Simulation summary

* Ca1 Pb1 S4 Sn2 (Imma): DFT-PBEsol formation energy from the elements -0.89 eV per atom
* ordered W0.8Mo0.2 (I4/m), W_Mo^0 center, 25-atom cell, W-rich: DFT-r2SCAN formation energy 0.01 eV
* Au1 Rb1 S2(100) surface (P4/mbm), 15.3 Å film: mTASK IP 5.42 eV
* Cu2 Sn1 Zr1(10-10) surface (P63/mmc), 3.7 Å film: HSE12s calculated electronic band gap 0.00 eV
* Nb3Si2 (P4/mbm), Zn substituting for Nb (6-fold site), 1 in 18: DFT-r2SCAN electronic density of states near the Fermi level (within about 0.4 eV) 0.474 states/eV per atom
* Co1 Cu2(111) surface (Fm-3m), 6.3 Å film: DFT-PBEsol electronic density of states near the Fermi level (within about 0.2 eV) 1.928 states/eV per atom, spin polarisation near the Fermi level -80.42 %, maximum atom-resolved spin moment 1.677 μB
* BaAuIn2Ge (I4mm), neutral In-on-Au antisite, 25-atom cell: DFT-r2SCAN average outward relaxation of the first-neighbor shell around the defect 0.113 angstrom, largest atomic shift in the host crystal 0.115 angstrom
* Hf1 Mg2 Pt3 (P-3m1), Vac_Mg^0 center (next to 3 Hf, 3 Mg and 8 Pt), 36-atom cell, from the pure elements: DFT-HSE06 (remark: doubtful: it includes the strain energy of another functional's geometry) formation energy 2.54 eV
* ordered Ge0.125Si0.875 (R-3m), As_Ge center, under +0.8% of biaxial strain in the (0001) plane ({111} on the underlying cubic axes), 1 in 4: SevenNet-l3i5 (machine-learned potential) substitutional energy -0.17 eV
* Al1 In1 Sc1(11-20) surface (P-6m2), 9.3 Å film: DFT-r2SCAN WF 4.14 eV
* SnSi9 (I-4), neutral Sn vacancy, 40-atom cell: vdW-DF-C09 (remark: doubtful: the moment doesn't fit the electron count, so bands are partly filled on this k-mesh) cell spin magnetic moment 1.759 μB, maximum atom-resolved spin moment 0.249 μB
* Co1 Mn1 Ni14 Pd6 Pt2 (Fmm2): DFT-PBEsol net magnetization 0.71 Bohr magnetons per atom
* AlPSiS (P3m1): HLE16 orientationally averaged electronic relative permittivity ε_r,∞ 5.721, n_∞ (orientational average) 2.392, Δn (n_e − n_o) -0.606
* Ga2 In1 P3(100) surface (C2/m), 6.0 Å film: DFT-r2SCAN E_vac − E_CBM 3.98 eV
* Hg1 O2 Sr1 (R-3m): MACE-MPA-0+D3(BJ) (machine-learned potential) cell volume per atom 20.6 Å³/atom [experiment: Hg1 O2 Sr1 (P3221): volume 20.14 Å³/atom (diffraction)]
* TiMo2Al (F-43m), Ga substituting for Al, 1 in 16: DFT-PBEsol electronic density of states near the Fermi level (within about 0.4 eV) 0.896 states/eV per atom
* N2 V1 Y1(11-20) surface (P63/mmc), 7.7 Å film: DFT-PBEsol maximum atom-resolved spin moment 0.559 μB
* Sc1 Zn2 Zr1 (Fm-3m): PET-MAD-S 1.6 (machine-learned potential) frequency of the lowest Γ-point optical mode (negative values denote imaginary frequencies) 133.2 cm-1
* Ni1 Ti4 Zn1(110) surface (P4/mmm), 8.4 Å film: DFT-r2SCAN electronic density of states near the Fermi level (within about 0.2 eV) 0.829 states/eV per atom, maximum atom-resolved spin moment 1.157 μB
* As1 B4 P1 Sb2 (I-42m), Vac_Sb^0 center, 32-atom cell, from the pure elements: DFT-HSE06 (remark: doubtful: it includes the strain energy of another functional's geometry) formation energy 5.13 eV
* Ac1 N4 P1 Zn2 (I-42m), Vac_N^0 center, 32-atom cell, from the pure elements: DFT-PBEsol formation energy 3.27 eV
* sulphotsumoite (Bi3Te2S), substitutional vanadium impurity at the Bi site (next to 3 S), 1 in 18: DFT-HSE06 calculated electronic gap between occupied and empty levels 0.125 eV, cell spin magnetic moment 2 μB, maximum atom-resolved spin moment 1.931 μB
* O4 Sc1 Ta1 (P2/m), Vac_Ta^0 center, 24-atom cell: optB88-vdW (remark: doubtful: the cell, or its vacuum, may be too small for this result) cell spin magnetic moment 3 μB, maximum atom-resolved spin moment 0.764 μB
* Hf3 N4 U1 (Pm-3m): DFT-HSE06 cell volume per atom 12.1 Å³/atom
* ordered K0.5Li0.5Br (Cmcm), Vac_Br^0 center (4-fold site), 32-atom cell: rev-vdW-DF2 cell spin magnetic moment 1.001 μB, maximum atom-resolved spin moment 0.032 μB
* B2 C1 Nd1 Rh2(100) surface (I4/mmm), 5.7 Å film: vdW-DF2 (remark: doubtful: it includes the strain energy of another functional's geometry) surface energy σ 1.41 J m-2
* BiIn3Sb2Te9 (Cm), sheet, 2 layers: rVV10 (remark: doubtful) IP 5.26 eV
* Ba1 Ca1 Se3 Zn1 (Cmcm), Vac_Ca^0 center, 36-atom cell, from the pure elements: DFT-r2SCAN formation energy 7.05 eV
* Ge1 Li2 Se4 Zn1 (Pc), S_Se center (site 3 of 4), 1 in 16: r²SCAN+rVV10 substitutional energy -0.38 eV
* Cu2 Hg1 S1 Se3 Si1(010) surface (Cm), 8.0 Å film: DFT-HSE06 surface energy σ 0.36 J m-2
* Ca1 Mo1 O4 (I41/amd): PET-OMat-S (machine-learned potential) cell volume per atom 15.4 Å³/atom [experiment: Ca1 Mo1 O4 (I41/a): volume 12.98 Å³/atom (diffraction)]
* In2AlN3 (I-4m2), (100) surface, 8.4 Å film: DFT-HSE06 calculated min. direct gap 1.573 eV